Computed values

Within HSE, La2MgSnO6 (lanthanum magnesium tin oxide) [#148] is found to have a volume of 12.8 Å³ per atom.
Within r²SCAN, V2Mo2O11 (vanadium molybdenum oxide) [#166] is found to have a volume of 14.0 Å³ per atom.
Within GGA-PBEsol, LaFe2Ge2 (lanthanum iron germanide) [#139] is found to have a volume of 16.7 Å³ per atom.
Within r²SCAN, Zr4HO [#109] is found to have a volume of 16.4 Å³ per atom.
Within r²SCAN, In2AlN3 [Cmc21] is found to have a volume of 13.6 Å³ per atom.
Within r2SCAN+rVV10, perovskite SrBiO3 is found to have a volume of 15.3 Å³ per atom. Experimentally, it has a volume of 15.38 Å³/atom (diffraction).
LaAgPb intermetallic [#186] was studied in r²SCAN, where its volume equals 27.6 Å³ per atom.
PuIn7 intermetallic [#225] was studied in r²SCAN, where its volume equals 25.9 Å³ per atom.
Zr4CuSi (zirconium copper silicide) [#124] was studied in r²SCAN, where its volume equals 19.3 Å³ per atom.
Within r²SCAN, Y6Te5S [#12] is found to have a volume of 28.1 Å³ per atom.
Ca8Pd8Zn8H (calcium palladium zinc hydride) [#8] (no spin) was studied in r²SCAN, where its volume equals 19.3 Å³ per atom.
Within r²SCAN, Ti3Co5 intermetallic [#65] (no spin) is found to have a volume of 11.9 Å³ per atom.
Within GGA-PBEsol, Sc7Rh2Te2 [Imm2] is found to have a volume of 21.3 Å³ per atom.
Co8Ni24Si32C [#8] (no spin) was studied in r²SCAN, where its volume equals 11.7 Å³ per atom.
IrIn6 intermetallic [#123] was studied in r²SCAN, where its volume equals 24.1 Å³ per atom.
Within r²SCAN, Ti13O22 (titanium oxide) [#64] is found to have a volume of 11.5 Å³ per atom.